Computed values

Crystal & Symmetry & Case & Method & Remark & Calculated bandgap [eV] & experiment \\
\hline
wolframite-type MgMoO$_4$ & - & pressure: 4 GPa & DD-RSH-CAM & - & 5.11 & MgMoO4 (C2/m): optical gap 4.97 eV (the energy at which the edge's Urbach tails converge, from 100 to 500 K, by optical absorption, on a single crystal) \\
FeB$_2$ & Pnma & pressure: 10 GPa & PBE0 & - & 1.85 & - \\
RuZnGaAl & F$\bar{4}$3m & - & PBEsol+DMFT & - & 0.00 & - \\
B$_4$NAs$_2$Sb & I$\bar{4}$2m & pressure: 0.5 GPa & HSE06 & - & 1.89 & - \\
Mo$_3$Co & Cmmm & - & HSE06 & - & 0.00 & - \\
Y$_2$InGaN$_4$ & Amm2 & - & PBEsol & - & 0.37 & - \\
ZnWN$_2$ & P6$_3$/mmc & (10$\bar{1}$0) plane strained biaxially by -2.25%, remaining dimensions unchanged & MN12-SX & - & 1.18 & - \\
LaO2 & C2/m & - & HSE06 & - & 5.18 & - \\
SrHgF4 & P4/mmm & on the lattice of CaHgF4 & HSE12s & - & 5.00 & - \\
YTi$_2$InC & P4/mmm & - & r2SCAN+SOC & - & 0.00 & - \\
ZrRuPdGa & F$\bar{4}$3m & lattice fixed to that of ZrRuCoGa & HSE06 & - & 0.00 & - \\
Cu$_2$In$_2$S$_3$Te & C2 & sheared by +3.6% between the [100] and [010] axes & mBJ & - & 0.61 & - \\
InGa$_5$Sb$_6$ & P$\bar{4}$m2 & - & r²SCAN & - & 0.26 & - \\
LiSr$_2$AgO$_4$ & P4/mmm & - & PBEsol+U+D3(BJ) & - & 0.58 & - \\
K$_2$CdO$_2$ & I4/mmm & - & HSE06 & - & 3.05 & - \\
Mg$_3$BN$_3$ & P6$_3$/m & pressure: 9 GPa & HSE06 & - & 3.54 & - \\
Ba$_4$SnP & P4/mmm & - & LDA & - & 0.00 & - \\
CaMg3Bi2N6 & P1 & - & HLE17 & - & 1.00 & - \\
D022 VNi3 & I4/mmm & +1.6% uniaxial strain along [001], other dimensions held & r2SCAN-L & - & 0.00 & - \\
ScAgS2 & P-421m & - & SCAN & - & 0.99 & - \\
Zn2Sn & Fm-3m & - & WC & - & 0.00 & - \\
Pb$_6$CdSe$_7$ & I4/mmm & ε$_{biax}$ = +1% in the (110) plane & ωB97X & doubtful: the k-mesh, or the interpolation on it, may be too coarse & 7.76 & - \\
Ag$_2$ZnSiO$_4$ & I$\bar{4}$ & - & HSEsol & - & 1.96 & - \\
NbRu3 & I4/mmm & - & WC & - & 0.00 & NbRu3 (phase not stated): band gap 0 eV (a metal, no gap) \\